DFT results

L21 Pd2HfGa was studied in vdW-DF-cx, where its atomic volume equals 16 Å³/atom.

Within vdW-DF3-opt2, scheelite-type PbWO4 (I41/a, #88) is found to have a unit-cell edge length a of 5.483 Å and a c-axis length of 12.041 Å. Experimentally, it has a = 5.44, c = 12.01 Å (tetragonal).

Bi2Ge3O9 (P63/m) was studied in DFT-LDA, where its elastic tensor component C33 equals 89.4 GPa, its elastic tensor component C44 equals 27.3 GPa and its elastic tensor component C66 equals 46.0 GPa.

Within optB86b-vdW, spinel MnFe2O4 (Fd-3m) is found to have a net spin moment of 0.7 μ_B/atom. Measurements on it find a saturation moment per atom of 0.714 μB (spinel, 0 K).

CsBi4Te6 (C2/m, #12) was studied in rev-vdW-DF2, where its unit-cell edge length a equals 52.130 Å, its b lattice parameter equals 4.422 Å, its c-axis length equals 14.490 Å and its ∠(a, c) equals 101.43 degrees. When it is measured, a = 51.92, b = 4.402, c = 14.512 Å (single crystal, 293 K, single-crystal X-ray diffraction, on the paper's own axes).

karelianite (V2O3) was studied in BLYP, where its atomic volume equals 10 Å³/atom. Experiment gives it a volume of 9.88 Å³/atom (diffraction).

C14 Laves phase HfMn2 was studied in DFT (PBE), where its formation energy equals -0.2 eV per atom. When it is measured, the formation enthalpy is -61 kJ/mol (give or take 0.021, by direct synthesis calorimetry).

B1 AgBr was studied in r2SCAN0, where its bulk modulus B equals 44 GPa. In experiments on it, the bulk modulus is 40.6 GPa.

Within vdW-DF3-opt2, Ta2AlC MAX phase is found to have a bulk modulus B of 200 GPa. Experimentally, it has a bulk modulus of 251 GPa (MAX phase).

Pb4V2O4(Se2O5)(SeO3)4 (Fdd2) was studied in HSEsol, where its calculated smallest direct band-gap energy E_g,dir equals 3.69 eV.

wolframite-type MnWO4 was studied in revPBE+D3 (remark: D3 may have made this false), where its atomic volume equals 11 Å³/atom. In experiments on MnWO4 (P2/c), the volume is 11.53 Å³/atom (diffraction).

Within r2SCAN+rVV10, ceria (CeO2) is found to have an ω_TO(Γ) of 276 cm^-1. Measurements on it find a zone-centre TO phonon of 275 cm⁻¹ (F1u mode).

SrBi2O6 (P-31m, #162) was studied in HSEsol, where its unit-cell edge length a equals 5.503 Å and its c-axis length equals 5.320 Å. In experiments on it, a = 5.541, c = 5.34 Å (diffraction).

Within RPBE, B2 RhAl is found to have an atomic volume of 14 Å³/atom.

orthorhombic perovskite BaZrS3 was studied in r2SCAN-L, where its atomic volume equals 25 Å³/atom.

TlBiS2 (R-3m, #166) was studied in DFT (PBE), where its formation energy equals -0.4 eV per atom.

Within LAK, Mn2O3 (Pbca, #61) (remark: in its own antiferromagnetic order) is found to have a net spin moment of 0.0 μ_B/atom.

rhombohedral B4C (R-3m) was studied in optB86b-vdW, where its unit-cell edge length a equals 5.642 Å and its c-axis length equals 12.108 Å. As measured, B4C (R-3m) has a = 5.6, c = 12.1 Å.

α-CoI2 was studied in vdW-DF3-opt2, where its atomic volume equals 27 Å³/atom.

alpha-V2O5 (Pmmn) was studied in vdW-DF2, where its unit-cell edge length a equals 3.590 Å, its b lattice parameter equals 11.826 Å and its c-axis length equals 4.547 Å. Measurements on it find a = 11.51, c = 4.37 Å (single crystal, on the paper's own axes).

Li2MoO3(TeO3) (P21/c, #14) was studied in HSEsol, where its formation energy equals -1.8 eV per atom.

Within r2SCAN meta-GGA, Li2GeO3 (Cmc21, #36) is found to have a cohesive energy (E_c) of 4.72 eV per atom.

α-MnAs was studied in optB86b-vdW, where its unit-cell edge length a equals 3.611 Å and its c-axis length equals 5.468 Å. In experiments on MnAs (P63/mmc), a = 3.724, c = 5.706 Å (α, NiAs type).

Sc2Al (P63/mmc, #194) was studied in vdW-DF-cx, where its atomic volume equals 21 Å³/atom.

L21 Co2FeGa was studied in r2SCAN meta-GGA, where its atomic volume equals 11 Å³/atom. When Co2FeGa (Fm-3m) is measured, the volume is 11.80 Å³/atom (diffraction).

rock-salt LiCl (Fm-3m, #225) was studied in vdW-DF2, where its calculated band-gap energy equals 6.2 eV. As measured, LiCl (Fm-3m) has a band gap of 9.5 eV (approximate, exciton absorption not clearly separated, optical absorption).

Within vdW-DF3-opt2, Cs2ZnGe3Te8 (P212121, #19) is found to have a formation energy of -0.4 eV per atom.

BaFe2Se3 (Pnma, #62) was studied in DFT-LDA, where its atomic volume equals 21 Å³/atom. When it is measured, the volume is 25.21 Å³/atom (300 K, diffraction).

Within G0W0 from HSE06, HgCl2 (Pnma, #62) (after r2SCAN+rVV10 structural relaxation) is found to have a calculated band-gap energy of 5.5 eV. When it is measured, the band gap is 4.4 eV.

CuCd(SeO3)2 (P21/c, #14) was studied in r2SCAN+rVV10, where its formation energy equals -1.0 eV per atom.

BaV2O6·H2O (P212121, #19) was studied in AM05, Reuss's bound, as under hydrostatic pressure, where its bulk modulus B equals 22 GPa.

zinc-blende ZnSe (F-43m, #216) (r2SCAN-optimized structure) was studied in G0W0 from PBE, where its calculated band-gap energy equals 2.5 eV. As measured, it has a band gap of 2.7 eV (zincblende, 298 K).